Simulation summary

Ag2CuSn2 (space group C2/m) by DFT-PBEsol → enthalpy of formation 0.07 eV/atom
LaFe2CoC (space group P4/mmm) by DFT (r2SCAN) → mean density of states in a window of roughly ±0.2 eV centred on E_F 0.677 states/eV per atom, spin polarization near E_F -83.10 %, Hill shear modulus 17.18 GPa, Young's modulus (Voigt–Reuss–Hill average) 49.34 GPa, elastic constant C11 210.4 GPa, elastic constant C12 89.50 GPa
OsF2I2 (space group Cmmm) by rVV10 → Hill shear modulus 14.72 GPa, Young's modulus (Voigt–Reuss–Hill average) 36.09 GPa, maximum phonon frequency at Γ (simulation cell) 521.0 cm⁻¹, ν (Hill average) 0.226
CaMgSn2Al (space group I-4m2) by DFT (r2SCAN) → enthalpy of formation -0.29 eV/atom
Nb3BC3 (space group Imm2) by DFT-PBEsol → mean density of states in a window of roughly ±0.2 eV centred on E_F 0.339 states/eV per atom
In2Ga2AsSb3 (space group R-3m) by SevenNet-0 (machine-learned potential) → elastic constant C44 24.55 GPa, ν (Hill average) 0.349, polycrystalline longitudinal sound velocity 3.298 km/s, v_t (polycrystal) 1.587 km/s, Debye temperature (elastic) 180.9 K
C6H4F4Br2Bi2 (space group P-1) by r²SCAN+D3(BJ)-ATM → softest optical mode frequency at q = 0 (negative if unstable) 24.91 cm⁻¹
Ti6RuRh (space group I4/mmm) by PET-OMat-S (machine-learned potential) → atomic volume 15.9 Å³ per atom
Nb4ZnC2As (space group P-6m2), -1.5% biaxial strain in the (0001) plane by DFT (r2SCAN) → mean density of states in a window of roughly ±0.2 eV centred on E_F 0.348 states/eV per atom, strain energy 6.696 meV atom⁻¹, average in-plane stress (σ_xx + σ_yy)/2 (tensile > 0) -4.701 GPa
InSeO3F (space group P-1) by B1WC → theoretical bandgap 4.59 eV
Ca3MgMo4O16 (space group C2) by hybrid DFT (HSE06) → theoretical E_g^dir 4.207 eV
Ga6AlAsSb6 (space group R3m), at 4 GPa by rSCAN → mean density of states in a window of roughly ±0.4 eV centred on E_F 0.039 states/eV per atom
β-tridymite silicon(IV) oxide (space group P6_3/mmc), +2.25% shear strain between [11-20] and [0001] by PBEsol+D3 (remark: doubtful) → orientationally averaged effective hole mass (harmonic average) 1.425 m_0
Hf3NbC2N2 (space group R3m) by PET-OMat-S (machine-learned potential) → softest optical mode frequency at q = 0 (negative if unstable) 85.04 cm⁻¹
CrIrGa (space group P3m1) by hybrid DFT (HSE06) → K_0 182 GPa
C5H10N2S2 (space group C2/c) by r²SCAN+D3(BJ) → atomic volume 8.8 Å³ per atom; vs lab value: volume 9.10 Å³/atom (120 K, diffraction)
Co6BGe2 (space group P-62m) by vdW-DF-cx → net magnetization 0.57 μB/atom
CrNiSi (space group Pnma), spins parallel by DFT (LDA) → net magnetization 0.51 μB/atom
L10 FeNi (space group P4/mmm), +1.2% uniaxial strain along [001] by DFT (r2SCAN) → net magnetization 1.71 μB/atom; vs lab value: unstrained Fe0.5Ni0.5 (alloy, Fm-3m): saturation moment per atom 1.69 μB (experimental value quoted from Swartzendruber et al.)
CdZn3Se2Te2 (space group Pmm2) by hybrid DFT (HSE06) → theoretical bandgap 1.77 eV
PuIn2 (space group Cmmm) by DFT-PBEsol (remark: not the ground state) → atomic volume 23.7 Å³ per atom
Si5Ge3C2 (space group Cm), at 6 GPa by DFT-PBEsol → mean density of states in a window of roughly ±0.2 eV centred on E_F 0.090 states/eV per atom
Na2CuSbS4 (space group Amm2), -1.5% biaxial strain in the (001) plane by DFT (r2SCAN) → longest Cu bond length in the first coordination shell 2.429 Å, perpendicular strain ε_⊥ along the (001) normal 2.031 %
WRh3 (space group Pm-3m) by mBEEF → mean density of states in a window of roughly ±0.2 eV centred on E_F 0.654 states/eV per atom, mean carrier speed at the Fermi energy 4.195 10⁵ m/s, ΔE relative to P63/mmc 50.66 meV atom⁻¹
Ag2PdSn (space group P3m1) by DFT (LDA) → atomic volume 17.5 Å³ per atom
Y2C3 (space group I-43d), +2.4% uniaxial strain along [001] by DFT (r2SCAN) → mean density of states in a window of roughly ±0.4 eV centred on E_F 0.338 states/eV per atom, strain energy 5.346 meV atom⁻¹, uniaxial stress (+ tensile, − compressive) 5.053 GPa
RbMgCuTe2 (space group I-4m2), +3% uniaxial strain along [110], other dimensions held by hybrid DFT (HSE06) → average electron effective mass 0.19 m_0
IrCuAl (space group Imma) by DFT (r2SCAN) → theoretical bandgap 0.00 eV
Nb4AlSn (space group I422) by hybrid DFT (HSE06) → atomic volume 18.4 Å³ per atom
Cu3PSe4 (space group Pmn21) by hybrid DFT (HSE06) → theoretical bandgap 1.29 eV; vs lab value: band gap 1.35 eV (optical band gap)
Hf5TiRh8In2 (space group P2/m), +1.2% biaxial strain in the (100) plane by DFT-PBEsol → atomic volume 16.7 Å³ per atom
Co3Ir2Si5 (space group P4/mmm) by PET-OMat-S (machine-learned potential) → enthalpy of formation -0.38 eV/atom